Calculated properties

In the lab, GeS (Pnma) shows a band gap of 1.59 eV (single crystal, room-temperature absorption). SCAN gives GeS [R-3m, no. 166] a calculated band gap of 0.29 eV.

Experiment gives unstrained CdS (P63mc) a band gap of 2.42 eV. mBJ gives wurtzite CdS [P63mc] (+4.5% biaxial strain in the (0001) plane, other dimensions held) a calculated band gap of 2.47 eV.

PBEsol+D3(BJ) gives KTlS2 [P-6m2, no. 187] a calculated band gap of 1.19 eV.

Measurements on unstrained SiC (2H, P63mc) find a band gap of 3.3 eV. HSE06 hybrid DFT predicts that wurtzite SiC ((11-20) in-plane biaxial strain of +2.4%) has a calculated band gap of 3.14 eV.

GW (G0W0@r2SCAN) predicts that NaCuC2 [P4/mmm, no. 123] (under uniaxial strain of +1% in the [100] direction, other dimensions fixed) has a calculated band gap of 2.08 eV.

SG4 predicts that cubic ZrC (+1% strain applied along the [111] axis) has a calculated band gap of 0.00 eV.

HSE06 hybrid DFT gives CaInPd2 [P4/mmm, no. 123] a calculated band gap of 0.00 eV.

LC-ωPBE+SOC predicts that TlAsSe2 [R3m] has a calculated band gap of 4.75 eV.

As measured, unstrained PtS2 (P-3m1) has a band gap of 0.7 eV (powder, quoted from Hulliger). rVV10 predicts that 1T-PtS2 ((10-10) in-plane biaxial strain of -3%) (remark: doubtful: the gap is so narrow that the bands may be crossed or inverted) has a calculated band gap of 0.08 eV.

PBE0 predicts that Sr4Zn2SbAsBi2 [Cm] has a calculated band gap of 1.23 eV.

HSE06 hybrid DFT predicts that GaAlB2P4 [Amm2, no. 38] has a calculated band gap of 1.40 eV.

HSE06 hybrid DFT predicts that CdY2ScN [P4/mmm, no. 123] (using the MgY2ScN cell parameters) has a calculated band gap of 0.00 eV.